Computed values

- Mn3Sn (Fm-3m): PBEsol+SOC (remark: not the ground state) net magnetization 1.73 Bohr magnetons per atom
- CoPt6Sn (P4/mmm), biaxially strained by +2% in the (001) plane: HSE06 net magnetization 0.53 Bohr magnetons per atom
- beta-caesium lead bromide, -2% uniaxial strain parallel to [001]: r2SCAN average volume per atom 40.5 A^3/atom [lab value: unstrained CsPbBr3 (Pnma): volume 39.83 Å³/atom (diffraction)]
- CsRbAs2O5 (P1): PBEsol (remark: doubtful) directionally averaged hole effective mass (harmonic mean) 3.708 m₀
- In2Sc3Ga2N7 (I4mm), constrained to the Y2Sc3Ga2N7 lattice: r2SCAN mean nearest-neighbor separation 2.201 Å, mean first-shell distance at the In site 2.330 Å
- Ti2Pt3S3Se7 (P3m1): r²SCAN+D3(BJ) ΔHf -0.81 eV per atom
- rhombohedral Sb2Te3 (R-3m): HSE06+D3 average volume per atom 32.1 A^3/atom [lab value: volume 31.24 Å³/atom (diffraction)]
- SrCuSF (P4/nmm): r2SCAN ΔHf -2.32 eV per atom
- Sr3HfTiMnO9 (P3m1), constrained to the Ba3HfTiMnO9 lattice: r2SCAN directionally averaged hole effective mass (harmonic mean) 1.286 m₀, maximum spin magnetic moment on a single atom 2.836 Bohr magnetons
- Cu3IrIn8 (Pm-3m), P = 3 GPa: r²SCAN+SOC calculated energy gap 0.00 eV
- Sc2CoPb (P4/mmm): MACE-MPA-0 (machine-learned potential) ΔHf -0.34 eV per atom
- HfTi2PdNi3Sb4 (Pm): PBEsol B0 112 GPa
- KLiNb2S6 (R3): PBEsol directionally averaged hole effective mass (harmonic mean) 0.658 m₀, Hill shear modulus 11.93 GPa, Hill-averaged Young's modulus 30.64 GPa, elastic constant C11 68.31 GPa, elastic constant C12 18.20 GPa
- C2H4N2Se2 (P21/c): r²SCAN+D3(BJ) (remark: doubtful) directionally averaged hole effective mass (harmonic mean) 1.280 m₀
- Ta3W2Mo (Cmmm), -1% biaxial strain in the (100) plane: PBEsol DOS within ~0.4 eV of EF 0.721 states/eV per atom, avg. in-plane stress (+ = tension) -3.706 GPa
- hexagonal strontium nickelate, P = 6 GPa: r2SCAN strong-absorption edge at α = 10 × 10⁴ cm⁻¹ 2.151 eV, R at 589 nm 35.51 %, index of refraction at 589 nm 3.921, extinction coefficient k at 589 nm 0.323, index of refraction at 193 nm 1.498, extinction coefficient k at 193 nm 0.862
- uranic oxide (UO3) (P6/mmm): PBEsol elastic constant C13 38.16 GPa, elastic constant C33 562.0 GPa, elastic constant C44 34.50 GPa, median energy of optical transitions 3.146 eV, νH 0.415
- MnPt4Ni4 (I4/mmm): PET-OMat-S (machine-learned potential) lowest ω_opt(Γ) (< 0 if imaginary) 72.29 1/cm
- CoCuAl (I4mm): PBEsol DOS within ~0.2 eV of EF 0.497 states/eV per atom, mean Fermi velocity ⟨vF⟩ 3.764 10⁵ m/s, Hill shear modulus 80.51 GPa, Hill-averaged Young's modulus 209.3 GPa, elastic constant C11 239.8 GPa, elastic constant C12 138.4 GPa
- Sc4Ag2LiAl (R-3m): r²SCAN+SOC DOS within ~0.2 eV of EF 0.855 states/eV per atom
- ZrNbCrC (P-6m2): PET-OMat-S (machine-learned potential) lowest ω_opt(Γ) (< 0 if imaginary) -66.23 1/cm
- inverse spinel Mg2TiO4 (Imma), -1.5% biaxial strain in the (001) plane: rigid-ion Morse (force field) strain-induced change in total energy 3.149 meV/atom, avg. in-plane stress (+ = tension) -3.121 GPa
- ScMnPd6 (P4/mmm): PBEsol+DMFT maximum PM-phase persistent d-shell moment 4.069 Bohr magnetons, highest instantaneous on-site magnetic moment of the d electrons 4.153 Bohr magnetons
- TaMnC (P-62m): PBEsol average volume per atom 10.3 A^3/atom